Simulation summary

compound, symmetry, system, method, remark, result, experiment
Ge, "Ia3̄, #206", "As_Ge defect, 1 in 32", PBEsol, -, substitution energy E_sub 0.26 eV, -
ordered Cd₀.₅Zn₀.₅Se, "P3m1, #156", -, LDA, -, lattice parameter a 4.073 Å; lattice parameter c 6.751 Å, -
ordered Mg₀.₅Zn₀.₅O, "P4/mmm, #123", -, rigid-ion Morse (force field), -, polycrystalline shear modulus in the Voigt-Reuss-Hill approximation 106.4 GPa; modulus of elasticity (Hill average) 266.1 GPa; alloy formation enthalpy from the Fm3̄m parent compounds ZnO and MgO 3.407 meV per atom; Poisson's ratio (Voigt–Reuss–Hill average) 0.251; v_L (polycrystal) 7.669 km/s; S-wave velocity of the polycrystalline material 4.423 km/s, -
ZrGeO₄, "Pmn2₁, #31", -, PBE, -, atomic volume 18.8 Å3/atom, ZrGeO4 (I41/a): volume = 10.41 Å³/atom (diffraction)
Zr₄CN₃, "C2/m, #12", "(010) facet, 6.4 Å film", PBE, -, density of states within about 0.2 eV of the Fermi energy 0.646 states/eV per atom, -
InAlO₃, "Cm, #8", -, PBEsol, -, average electron effective mass 0.26 mₑ, -
InN, "F4̄3m, #216", -, PBEsol, -, maximum zone-centre vibrational frequency of the computational cell 560.5 cm⁻¹, -
InS, -, atomically thin sheet, r2SCAN+D3(BJ), -, calculated E_g 2.15 eV, -
ordered Sn₀.₂₅Ge₀.₇₅, "P4̄m2, #115", "neutral V_Ge defect (next to 2 Ge and 2 Sn), 32-atom cell, Ge-rich", PET-OMAD-S (machine-learned potential), -, defect formation energy 1.48 eV, -
CoPt, -, "(001) film, about 9 Å thick ({10-10} on the underlying hexagonal axes), with Rh for the outermost Pt", PBEsol, -, work function Φ 5.01 eV, -
β-NaFeO2-type MgSiN₂, -, "(100) facet, 10.6 Å film", PBE0@PBE, -, electron affinity χ 1.87 eV, -
MoFe₂B₄, "Immm, #71", -, r2SCAN, -, total magnetic moment per atom 0.28 Bohr magnetons per atom, -
NbSnS₄, "C2/m, #12", -, PET-OMAD-S (machine-learned potential), doubtful: it includes the strain energy of another functional's geometry, E_form -0.70 eV/atom, -
CoCuAl₂, "Cmmm, #65", "(010) facet, 9.8 Å film", PBE, -, density of states within about 0.2 eV of the Fermi energy 0.776 states/eV per atom, -
PdNiGeSi, Pmm2, "Sn substituting for Ge, 25% Sn", PBEsol, -, lattice parameter a 3.318 Å; unit-cell edge length b 3.318 Å; lattice parameter c 5.035 Å; mean dopant-site bond length (CN = 10) 2.694 Å; lattice volume change on a per-atom basis 3.310 %, -
PbSnSeTe, "R3m, #160", "(112̄0) facet, 8.8 Å film", HSE06@PBE, -, electron affinity χ 3.63 eV, -
ordered SnSe₀.₇₅S₁.₂₅, "Cm, #8", -, PBE+D3(BJ), -, atomic volume 23.6 Å3/atom, -
SnSi₂, "C2/m, #12", "(100) facet, 18.5 Å film, hydrogen-capped", SCAN, -, "calculated direct gap E_g,dir 0.729 eV", -
Ba₂ZrTaO₆, "Fm3̄m, #225", -, MACE-MPA-0 (machine-learned potential), -, incompressibility 147 GPa, -
InAl₂Sb₃, "P3m1, #156", "(112̄0) facet, 9.0 Å film", LDA, -, ionization potential (IP) 4.85 eV, -
zinc-blende BeS, F-43m, "(110) surface, 10.3 Å film", PET-MAD-S 1.6+D3(BJ) (machine-learned potential), -, surface energy 0.89 J/m^2, -
MoSiC₂, "P3m1, #156", "neutral V_Si defect (site 2 of 2), 32-atom cell", PBEsol, -, density of states within about 0.4 eV of the Fermi energy 0.432 states/eV per atom, -
Hf₂Zr₂CN₃, "R3m, #160", "(112̄0) facet, 6.4 Å film", r2SCAN, -, work function Φ 3.14 eV, -
LiAuS, "Fddd, #70", "Cd_Li defect, 1 in 8", r2SCAN, -, lattice parameter a 8.913 Å; unit-cell edge length b 9.506 Å; lattice parameter c 11.15 Å; mean dopant-site bond length (CN = 4) 2.773 Å; lattice volume change on a per-atom basis 3.256 %, -
Mg, -, "(10-11) film, about 11 Å thick, with Li for the outermost Mg", PBE, -, density of states within about 0.2 eV of the Fermi energy 0.455 states/eV per atom, -
ordered In₀.₅Ga₀.₅N, "P4̄m2, #115", -, GFN1-xTB (tight binding), -, atomic volume 14.8 Å3/atom, -
Al₂CS, "R3m, #160", -, PET-OMAD-S (machine-learned potential), -, polycrystalline shear modulus in the Voigt-Reuss-Hill approximation 61.57 GPa; modulus of elasticity (Hill average) 152.8 GPa; C11 219.0 GPa; C12 64.66 GPa; C13 37.53 GPa; C33 177.1 GPa, -
ZrPdSn, "F4̄3m, #216", -, r2SCAN, -, calculated E_g 0.57 eV, -
NbFeSb half-Heusler, -, "Ti_Nb defect, 1 in 8", PBE, -, substitution energy E_sub -0.10 eV, -
In3P2As, Imm2, -, PET-OMat-S (machine-learned potential), -, min. optical phonon freq. at Γ (imag. as negative) 58.38 cm⁻¹, -
Pb₃Sn₂Se₂Te₃, "Imm2, #44", "(010) facet, 12.5 Å film", WC, -, "calculated direct gap E_g,dir 0.537 eV", -
K2PtF6, P-3m1, "(10-10) surface, 20.4 Å film", HSE06@PBE, -, calculated E_g 4.60 eV, -